When TaNbN₂ (P6̄m2) (uniaxial strain ε = +1.2% along [11̄00]) is calculated with PBE, the lattice parameter a is 2.980 angstrom, the c is 5.775 angstrom, the ρ is 11.38 g cm⁻³, the average nearest-neighbor distance is 2.234 angstrom, the shortest N–neighbor distance in the first coordination shell is 2.232 angstrom and the longest N–neighbour distance in the first coordination sphere is 2.254 angstrom.

When TaAl (Cmmm) is calculated with LDA, the average volume per atom is 16.1 Å³/atom.

When TaSi (Cmmm) is calculated with PBEsol, the N(E) within ~0.2 eV of EF is 0.407 states/eV per atom and the mean carrier speed at the Fermi energy is 8.324 10⁵ m/s.

We ran LAK on a sheet of Ba3SnO4 (+2% uniaxial strain along a shortest lattice vector) (remark: doubtful) and found that its CBM depth below vacuum is 3.17 eV.

When ScSb₃Se₃Te₃ (Cm) is calculated with LDA, the directional harmonic mean hole mass ⟨1/mh*⟩⁻¹ is 0.186 m_e.

We ran PBEsol on MgHfInC (P6̄m2) and found that its N(E) within ~0.2 eV of EF is 0.289 states/eV per atom.

When InB2P3 (Cmcm) is calculated with PBEsol (remark: doubtful), the N(E) within ~0.4 eV of EF is 0.267 states/eV per atom.

We ran PBEsol on ScBi₂GaO₆ (R3̄) and found that its directional harmonic mean hole mass ⟨1/mh*⟩⁻¹ is 1.673 m_e.

We ran rSCAN on Ni₂CuAl₅ (Pm) and found that its average volume per atom is 13.2 Å³/atom.

We ran MACE-MPA-0 (machine-learned potential) on NaAgO (I4/mmm) (initially I4̄m2) and found that its average volume per atom is 18.3 Å³/atom. In experiments on NaAgO (I4/mmm), the volume is 17.43 Å³/atom (diffraction).

We ran rigid-ion Morse (force field) on cubic BaTiO₃ (biaxially strained by +1% in the (001) plane) and found that its average volume per atom is 12.9 Å³/atom. In the lab, unstrained BaTiO3 (Pm-3m) shows a volume of 12.86 Å³/atom (diffraction).

We ran PET-OMat-S (machine-learned potential) on Ti₇CN₆ (R3̄m) and found that its average volume per atom is 9.7 Å³/atom.

When Sn2Ge3Si3 (P3m1) is calculated with PBEsol, the average volume per atom is 24.3 Å³/atom.

When VZrCN (R3m) is calculated with TPSS, the N(E) within ~0.2 eV of EF is 0.453 states/eV per atom and the mean carrier speed at the Fermi energy is 3.979 10⁵ m/s.

We ran HSE06 on NaBiF₂Br₂ (P4mm) (biaxially strained by +1% in the (001) plane) and found that its calculated smallest valence-to-conduction band gap at the same k-point is 2.531 eV.

When Sr₂ZrPbO₆ (P4/mmm) is calculated with PBE, the calculated smallest valence-to-conduction band gap at the same k-point is 1.052 eV.

When a sheet of InSe (+1% biaxial strain in its plane) is calculated with HSE06@PBE, the ionization potential is 5.77 eV.

When MoW2 (P-3m1) is calculated with rev-vdW-DF2, the N(E) within ~0.2 eV of EF is 0.502 states/eV per atom and the mean carrier speed at the Fermi energy is 7.998 10⁵ m/s.

When SrAl₂PbO₆ (P4/mmm) (under 1.5 GPa) is calculated with PBE, the N(E) within ~0.2 eV of EF is 0.505 states/eV per atom.

We ran PBE+D3(BJ) on InGaSe₂ (R3m) and found that its lattice parameter a is 3.894 angstrom, its c is 24.42 angstrom, its ρ is 5.320 g cm⁻³ and its average nearest-neighbor distance is 2.570 angstrom.

We ran PBEsol on HfZrSi₂O₈ (C222) and found that its formation enthalpy is -3.01 eV atom⁻¹.

When InGaSeTe (Fmmm) is calculated with PW91, the calculated band gap is 0.00 eV.

When ScZnInO4 (R3m) is calculated with LDA, the directional harmonic mean hole mass ⟨1/mh*⟩⁻¹ is 1.903 m_e.

When MgZnSiO₄ (I2₁2₁2₁) (uniaxial strain ε = +1.5% along [010]) is calculated with MACE-MPA-0 (machine-learned potential), the average volume per atom is 11.8 Å³/atom.

When Mg₂PbP₂ (P4̄m2) is calculated with MACE-MPA-0 (machine-learned potential), the minimum optical phonon frequency ω_min at the Γ point (imaginary modes negative) is 68.46 1/cm.

We ran PBE on CoCdO₃ (C2/c) and found that its net spin moment is 0.20 μB per atom.

When Ag₂Au₂TeSe (Amm2) is calculated with vdW-DF, the average volume per atom is 27.7 Å³/atom.

When Ga₅BP₆ (Cm) is calculated with LDA (remark: doubtful: it includes the strain energy of another functional's geometry), the formation enthalpy is -0.35 eV atom⁻¹.

We ran revTPSS on NbVO₄ (Cmmm) (uniaxial strain ε = +1.5% along [001]) and found that its N(E) within ~0.2 eV of EF is 0.528 states/eV per atom, its spin polarization around the Fermi energy is 92.12 % and its maximum local spin moment is 1.704 Bohr magnetons.

We ran PBE on BiAlO₃ (R3m) (under 5 GPa) and found that its directional harmonic mean hole mass ⟨1/mh*⟩⁻¹ is 1.422 m_e.

When Pb₃HfTi₂O₉ (P4/mmm) is calculated with r2SCAN, the formation enthalpy is -2.57 eV atom⁻¹.

We ran PBEsol on MnFeTi₄O₈ (F4̄3m) and found that its net spin moment is 0.48 μB per atom.